First-principles data

FeCo (P$\bar{3}$m1, #164), -1.5% (10$\bar{1}$0) biaxial strain, out-of-plane dimension fixed by GGA-PBEsol (remark: doubtful) -> density of states N(E) averaged over approximately E$_{F}$ ± 0.4 eV 1.332 states/eV per atom, largest local magnetic moment (spin contribution) 1.329 Bohr magnetons, strain energy E$_{s}$ 9.172 meV atom⁻¹, mean in-plane stress σ$_{∥}$ (positive = tensile) -9.128 GPa [experiment: unstrained FeCo (Pm-3m): ordered moment = 2.9 μB (for Fe, ordered alloy, neutron diffraction and magnetometer)]
InAlO3 (P63/mmc), -1.5% biaxial strain in the (0001) plane by PET-OMAD-S (machine-learned potential) -> strain energy E$_{s}$ 5.506 meV atom⁻¹, mean in-plane stress σ$_{∥}$ (positive = tensile) -5.471 GPa
wurtzite GaAs (P6$_{3}$mc, #186), ε$_{biax}$ = -1% in the (10$\bar{1}$0) plane by GFN1-xTB (tight binding) -> cell volume per atom 24 A^3/atom [experiment: unstrained GaAs (F-43m): volume = 22.59 Å³/atom (diffraction)]
Al$_{2}$PAs (R3m, #160) by r²SCAN+D3(BJ) -> conduction-band effective mass 0.32 m_e
ZrHfAl$_{2}$Si$_{2}$ (P$\bar{3}$m1, #164) by GGA-PBE -> ΔE$_{f}$ -0.3 eV per atom
B2 CoSi by revPBE -> net magnetization 0.3 Bohr magnetons per atom
TiS (P$\bar{6}$m2, #187), [0001] axis strained by +2%, remaining dimensions unchanged by PET-OMAD-S (machine-learned potential) (remark: without LO-TO splitting) -> top zone-centre optical mode 378 cm^-1
Ga$_{2}$CdGeN$_{4}$ (I$\bar{4}$, #82), ε$_{biax}$ = +1.5% in the (001) plane by GGA-PBEsol -> computed energy band gap 0.9 eV
NiSiN$_{2}$ (P3m1, #156) by GGA-PBEsol -> cell volume per atom 10 A^3/atom
AgAlTe2 (I-42d), -0.8% biaxial strain in the (001) plane by r²SCAN -> hole eff. mass (directional harmonic avg.) 0.319 m_e
Ag$_{3}$Li (I4/mmm, #139), +1.5% (001) biaxial strain, out-of-plane dimension fixed by GGA-PBE -> computed energy band gap 0.0 eV
V6CoNi (Pm-3), +3% uniaxial strain along [001] by GGA-PBEsol -> computed energy band gap 0.0 eV
InCu$_{2}$ScO$_{4}$ (P$\bar{3}$m1, #164) by r²SCAN -> wavenumber of the lowest-lying optical phonon at the Brillouin zone centre (negative if imaginary) 43.79 cm^-1
SrBaF$_{4}$ (P4/nmm, #129), +1% (001) biaxial strain, out-of-plane dimension fixed by LDA -> computed energy band gap 6.6 eV
TiWS$_{3}$Te (P3m1, #156) by r²SCAN+rVV10 (remark: doubtful: it includes the strain energy of another functional's geometry) -> ΔE$_{f}$ -0.9 eV per atom
Ge4SSe2Te (Pm) by rev-vdW-DF2 -> ΔE$_{f}$ -0.2 eV per atom
AuNaCs$_{2}$Cl$_{6}$ (I4/mmm, #139), at a pressure of 6 GPa by PBE+D3 -> computed energy band gap 0.4 eV
MoWS$_{2}$Se$_{2}$ (P$\bar{6}$m2, #187), uniaxially strained by +0.5% along [1$\bar{1}$00] by PBE+D3(BJ) -> mean transverse strain ε$_{trans}$ -0.085 %
Mg$_{2}$SrAs$_{2}$ (P$\bar{3}$m1, #164) by PBE+D3(BJ) -> hole eff. mass (directional harmonic avg.) 0.242 m_e
MoP (I4$_{1}$md, #109) by LDA -> bulk modulus B 247 GPa [experiment: MoP (WC-type hexagonal, P-6m2): bulk modulus = 213 GPa (powder, 300 K, high-pressure synchrotron XRD)]
NiCo$_{2}$Si$_{6}$ (P$\bar{3}$m1, #164), -3.6% (0001) biaxial strain, out-of-plane dimension fixed by SevenNet-0 (machine-learned potential) (remark: without LO-TO splitting) -> top zone-centre optical mode 458 cm^-1
InSc$_{2}$YN$_{4}$ (I4/mmm, #139) by HSE -> computed min. direct gap 1.779 eV
filled skutterudite LaOs4P12 (Im-3) by GGA-PBEsol -> ΔE$_{f}$ -0.7 eV per atom
Sb$_{5}$Sn (R32, #155) by r²SCAN -> density of states N(E) averaged over approximately E$_{F}$ ± 0.2 eV 0.523 states/eV per atom